compound & symmetry & case & method & ΔHf [eV/atom] & experimental value \\
\hline
sodium lanthanum copper telluride NaLaCuTe4 & #129 & - & r2SCAN & -0.97 & - \\
silver iron oxide AgFe2O4 & #10 & - & r2SCAN & -1.13 & - \\
intermetallic Zr5Pt3 & #193 & - & r2SCAN & -0.90 & - \\
BeIF & #14 & - & HSE06+D3 & -1.95 & - \\
MnFeB2 & P21/m & - & PBE & -0.44 & - \\
cesium zirconium chloride CsZrCl3 & #194 & - & r2SCAN+rVV10 & -2.06 & - \\
intermetallic La2LuIr & #62 & nonmagnetic calculation & r2SCAN & -0.53 & - \\
SrBiO2Br & #123 & - & r2SCAN+rVV10 & -2.10 & - \\
calcium yttrium iron oxide Ca2Y2Fe3O9 & #1 & - & r2SCAN & -2.65 & - \\
Bi2Ge2Te5 & #156 & - & vdW-DF-cx & -0.15 & Bi2Ge2Te5 (P-3m1): formation enthalpy -210 kJ/mol, or -0.2418 eV/atom (powder, 298 K, EMF of concentration cells) \\
lithium barium manganese arsenide Li2BaMn2As3 & #115 & - & r2SCAN & -0.83 & - \\
lanthanum europium titanium oxide LaEuTi2O6 & #44 & - & r2SCAN & -3.51 & - \\